Crystal	Space group	System	Theory	Remark	Result	measured
HgBeSe2	I-42d	(102) surface	r2SCAN+rVV10	-	γ_surf 0.46 J/m^2	-
Fe₆CoIrPt	No. 164	-	r2SCAN	-	maximum on-site magnetic moment 3.20 μ_B; μ_0M_s 2.16 T; Fermi-level spin polarization magnitude 43 %; E(lowest non-FM order) − E(FM) 85 meV per magnetic atom	-
ordered Ba₀.₅Ca₀.₅Si₂	No. 62	-	LAK	-	mass per unit volume 3.02 g/cm3; E_hull (compound itself excluded from the hull) 79 meV atom⁻¹	-
Ag₃PdGaO₄	No. 2	-	r2SCAN	-	mass per unit volume 7.96 g/cm3; E_hull (compound itself excluded from the hull) 7 meV atom⁻¹; cohesive energy 3.81 eV atom⁻¹; DOS at the Fermi level 0.11 per eV per atom	-
MnFe2F8	Cmmm	(310) surface	r2SCAN+U	-	γ_surf 0.47 J/m^2	-
AgCuSb₂Te₂S₂	No. 6	-	vdW-DF3-opt2	-	mass per unit volume 6.09 g/cm3; E_hull (compound itself excluded from the hull) 60 meV atom⁻¹	-
monoclinic Cu2GeS3	Cc	-	HSE06	-	theoretical lowest direct bandgap 1.20 eV; theoretical energy gap including spin-orbit interaction 1.19 eV	band gap = 1.59 eV (exciton photoluminescence)
KBaSb	No. 216	-	diffusion Monte Carlo on cohesion (with LDA's fixed nodes)	-	diffusion Monte Carlo cohesive energy 2.87 eV atom⁻¹	-
Be₄Mn₂B₂O₁₁	No. 9	-	HSE06	-	HSE06 Young's modulus 358 GPa; G_HSE06 147 GPa; K_HSE06 213 GPa; specific stiffness (E/ρ) 91.8 GPa cm³/g	-
pentavanadium trisilicide	No. 12	no spin	r2SCAN	-	mass per unit volume 5.42 g/cm3; cohesive energy 5.24 eV atom⁻¹; DOS at the Fermi level 0.547 per eV per atom	V5Si3 (tetragonal, W5Si3 type, I4/mcm): density = 5.33 g/cm³ (high-temperature phase)
GaZr₃N₅	No. 12	-	r2SCAN	-	volume 13.0 Å3/atom	-
Li7Mg7AlP8	F-43m	-	r2SCANh	-	theoretical energy gap 2.42 eV	-
rubidium lead trichloride	No. 63	-	an optimally tuned hybrid with spin-orbit coupling	-	theoretical energy gap 4.63 eV	-
CoPd₃S	No. 167	-	r2SCAN	-	enthalpy of formation -0.12 eV atom⁻¹	-
PdHf₂O₆	No. 62	-	r2SCAN	-	theoretical energy gap 2.24 eV	-
Co₇Pd₂B	No. 63	-	r2SCAN	-	volume 11.3 Å3/atom	-
LaMn₂Al₂B	No. 123	-	r2SCAN	-	total magnetic moment per atom 0.00 μ_B/atom	-
MnCoRhAs	F-43m	-	r2SCAN	-	total magnetic moment per atom 1.49 μ_B/atom	-
FeNi₂Ge₂As	No. 62	-	r2SCAN	-	enthalpy of formation -0.17 eV atom⁻¹	-
MgGeS₃	No. 20	no spin	r2SCAN+rVV10	-	mass per unit volume 2.72 g/cm3; cohesive energy 3.91 eV atom⁻¹	-
HfNi₄As₄	No. 44	-	r2SCAN+rVV10	-	volume 14.4 Å3/atom	-
RhPd₂	No. 129	-	r2SCAN	the magnetic order is undecided	total magnetic moment per atom 0.27 μ_B/atom	-
TiO(CO3)	Pnma	-	r2SCAN+rVV10	-	total magnetic moment per atom 0.00 μ_B/atom	-
TiPt3Sb5	P1	-	r2SCAN+rVV10	-	maximum on-site magnetic moment 0.28 μ_B; μ_0M_s 0.00 T; Fermi-level spin polarization magnitude 0.00 %; E(lowest non-FM order) − E(FM) -6 meV per magnetic atom	-
manganous ferrite	No. 6	(111̄) face	r2SCAN+U	-	γ_surf 1.38 J/m^2	-
Cr₃CoGa₂	No. 123	-	BEEF-vdW	-	total magnetic moment per atom 0.42 μ_B/atom	-
Ba₂In₂SnN₄	No. 15	no spin	r2SCAN	-	mass per unit volume 6.38 g/cm3; cohesive energy 3.69 eV atom⁻¹	-
Te₂Se₂O₃	No. 2	-	r2SCAN+rVV10	-	mass per unit volume 4.77 g/cm3; E_hull (compound itself excluded from the hull) 52 meV atom⁻¹; cohesive energy 3.38 eV atom⁻¹	-
MgRu₂O₅	No. 44	-	r2SCAN	-	total magnetic moment per atom 0.00 μ_B/atom	-
CuSc₂Te₂F₄	No. 63	-	r2SCAN+rVV10	-	mass per unit volume 4.53 g/cm3; E_hull (compound itself excluded from the hull) 44 meV atom⁻¹; cohesive energy 5.12 eV atom⁻¹; DOS at the Fermi level 0.19 per eV per atom	-
Mn2Ni	Pnma	-	r2SCAN	-	mass per unit volume 7.21 g/cm3; E_hull (compound itself excluded from the hull) 42 meV atom⁻¹; cohesive energy 3.86 eV atom⁻¹; DOS at the Fermi level 0.38 per eV per atom	-
Ti3B	Pmn21	-	r2SCAN	-	volume 14.0 Å3/atom	-